Task: estimate the r²SCAN+rVV10 result for a periodic (111) heterostructure of alternating SrTiO₃ and SrZrO₃ perovskite layers (2 and 2 cation planes in turn, stress-free, space group Pc, pseudocubic axes a ≤ b ≤ c) (remark: not checked against measurements).
Answer: unit-cell edge length a 3.994 Å, b 4.006 Å, cell length c 4.006 Å, V/f.u. 64.09 Å3, mean angle subtended at a shared anion by adjacent octahedral cations 162.6 ° and max. cell-angle deviation from 90° 0.2 °

Task: estimate the r²SCAN+rVV10 result for TiO₂ (rutile) ((100) film at -3% biaxial strain, space group Pnnm, the ideal rutile cell's axes) (remark: not checked against measurements).
Answer: unit-cell edge length a 4.750 Å, b 4.446 Å, cell length c 2.862 Å and V/f.u. 30.22 Å3

Q: What does r²SCAN+rVV10 give for a coherent rutile TiO₂/SiO₂ multilayer with periodic (001) stacking (period: 7 + 1 cation planes, stress: 0, space group: C2/m, axes: ideal rutile, a ≤ b) (remark: not checked against measurements)?
A: The unit-cell edge length a is 4.536 Å, the b is 4.536 Å, the cell length c is 2.922 Å, the V/f.u. is 30.07 Å3 and the max. cell-angle deviation from 90° is 0.1 °.

Q: What does r2SCAN give for zinc blende AlN with O on 12.5% of the anion sites and compensating vacancies on 4.17% of the cation sites (stress-free, Al46N42O6 cell) (remark: not checked against measurements)?
A: The unit-cell edge length a is 4.363 Å.

Q: What does r²SCAN+rVV10 give for an anatase TiO₂ supercell of 8 formula units with 1 Be substituting for Ti and 2 F for O (energetically preferred among sampled configurations, mechanically free, P1 structure, axes a ≤ b of the anatase parent cell) (remark: not checked against measurements)?
A: The unit-cell edge length a is 3.742 Å, the b is 3.819 Å, the cell length c is 9.453 Å, the V/f.u. is 33.77 Å3 and the max. cell-angle deviation from 90° is 0.6 °.

Q: What does r2SCAN give for fcc cesium?
A: The lattice parameter along the a axis is 7.923 Å.

Q: What does r²SCAN+rVV10 give for anatase TiO2 with 1 Pb for Ti and 1 O vacancy in 16 formula units (lowest arrangement found, stress-free, space group Pm, the ideal anatase cell's axes a ≤ b) (remark: not checked against measurements)?
A: The unit-cell edge length a is 3.774 Å, the b is 3.786 Å, the cell length c is 9.640 Å, the V/f.u. is 34.43 Å3 and the max. cell-angle deviation from 90° is 1.0 °.

Task: estimate the r²SCAN+rVV10 result for perovskite SrTiO₃:Ba (3 Ba_Sr per 4 f.u.) (lowest in energy of the configurations tested, no applied stress, space group Pm, referred to pseudocubic axes a ≤ b ≤ c) (remark: not checked against measurements; a lower form of the perovskite cell exists).
Answer: unit-cell edge length a 3.972 Å, b 3.981 Å, cell length c 3.981 Å, V/f.u. 62.95 Å3, mean angle subtended at a shared anion by adjacent octahedral cations 173.0 ° and max. cell-angle deviation from 90° 0.1 °

As measured, YAuPb (F-43m) has a = 6.729 Å (quoted from the structure study of Marazza et al.).
Task: estimate the PBEsol result for half-Heusler YAuPb.
Answer: lattice parameter along the a axis 6.738 Å

Q: What does LDA give for wurtzite GaN with Lu on 33.3% of the cation sites ((0001) film at -1% biaxial strain, one quasi-random Ga32Lu16N48 cell) (remark: not checked against measurements)?
A: The unit-cell edge length a is 3.294 Å and the c-axis length is 5.273 Å.

Task: estimate the LDA result for planar-constrained hexagonal h-AlN with 8.33% of the cations replaced by Ga (fully relaxed, single Al₄₄Ga₄N₄₈ SQS).
Answer: unit-cell edge length a 3.277 Å and c-axis length 4.145 Å

Task: estimate the PBEsol result for layered hexagonal (held flat) GaN with Y on 33.3% of the cation sites (clamped to the wurtzite phase's (0001) plane at +1% biaxial strain, one quasi-random Ga32Y16N48 cell) (remark: not checked against measurements).
Answer: unit-cell edge length a 3.431 Å and c-axis length 5.025 Å